Calculated properties

compound & space group & system & observed & method & cell volume per atom [Å3/atom] \\
\hline
LaRh$_4$Ge$_6$ & I$\bar{4}$2m, tetragonal & - & - & DFT (r2SCAN) & 17.9 \\
FeIr$_3$ & I4/mmm, tetragonal & - & - & DFT (r2SCAN) & 14.2 \\
HgZn$_2$Te$_2$Se & Cmc2$_1$, orthorhombic & - & - & r2SCAN+rVV10 & 28.2 \\
Th$_7$Co$_3$ & P6$_3$mc, hexagonal & - & volume = 25.82 Å³/atom (diffraction) & DFT (r2SCAN) & 25.3 \\
CrTa3Se6 & P6322 & - & - & DFT (r2SCAN) & 20.2 \\
Li$_4$Ag$_4$In & P$\bar{3}$m1, trigonal & - & - & DFT (r2SCAN) & 16.3 \\
Co$_3$RuO$_8$ & Immm, orthorhombic & - & - & DFT (r2SCAN) & 9.0 \\
scandium aluminate perovskite & Pnma, orthorhombic & - & volume = 9.30 Å³/atom (293 K, diffraction) & DFT (r2SCAN) & 9.3 \\
Ti$_3$Co$_2$ & P4/mmm, tetragonal & non-spin-polarized & - & DFT (r2SCAN) & 13.7 \\
BaW$_{31}$ & Fm$\bar{3}$m, cubic & - & - & DFT (r2SCAN) & 16.2 \\
KFeTi$_3$O$_8$ & Cm, monoclinic & - & - & r2SCAN+U & 11.8 \\
Ag2CdSnTeSe3 & Cm & - & - & r2SCAN+rVV10 & 28.9 \\
Sn$_5$W$_8$O$_{22}$ & P6$_3$/m, hexagonal & - & - & DFT (r2SCAN) & 13.8 \\
Ti$_{16}$Ge$_4$CN$_7$ & Pm, monoclinic & non-spin-polarized & - & DFT (r2SCAN) & 12.4 \\
ScMoGe & I4/mmm & - & - & DFT (r2SCAN) & 17.6 \\
Fe$_2$AlGe & Fm$\bar{3}$m, cubic & - & - & DFT (r2SCAN) & 11.7 \\
Ag$_2$GeS$_3$ & Cmc2$_1$, orthorhombic & - & volume = 22.06 Å³/atom (diffraction) & DFT (r2SCAN) & 22.4 \\
AgTa$_3$O$_8$ & Ibam, orthorhombic & - & - & DFT (r2SCAN) & 11.1 \\
La$_2$MgMoO$_6$ & P$\bar{1}$, triclinic & - & - & DFT (r2SCAN) & 12.6 \\
Fe$_{15}$GaGe$_4$ & P4/mmm, tetragonal & - & - & DFT (r2SCAN) & 12.2 \\
Lu$_2$Ni$_2$In & Cmmm, orthorhombic & - & - & DFT (r2SCAN) & 19.1 \\
Li24CuNb7O28 & P1 & - & - & DFT (r2SCAN) & 9.9 \\
GdFe$_3$Al$_9$ & C2/m, monoclinic & - & - & DFT (r2SCAN) & 15.1 \\
NiAs-type zirconium monotelluride & P6$_3$/mmc, hexagonal & - & volume = 22.49 Å³/atom (diffraction) & r2SCAN+D4 & 23.9 \\
Ca$_2$MnPt$_2$ & Immm, orthorhombic & - & - & DFT (r2SCAN) & 21.5 \\
PtGaSn & P4/nmm, tetragonal & - & - & r2SCAN+rVV10 & 19.8 \\
Ba$_4$VN$_4$ & P$\bar{1}$, triclinic & - & - & r2SCANh & 22.7 \\
TaNi$_2$Se$_2$ & Pnma, orthorhombic & - & - & r2SCAN+rVV10 & 17.1 \\
Ag$_2$GaAlS$_4$ & I$\bar{4}$, tetragonal & - & - & hybrid DFT (HSE06) & 21.6 \\
Y$_5$Rh$_2$Te$_2$ & Cmce, orthorhombic & - & - & DFT (r2SCAN) & 26.2 \\
rubidium calcium tantalate & P4/mmm, tetragonal & - & volume = 13.99 Å³/atom (diffraction) & DFT (r2SCAN) & 14.4 \\
Al$_2$IrO$_6$ & P4$_2$/mnm, tetragonal & - & - & DFT (r2SCAN) & 9.5 \\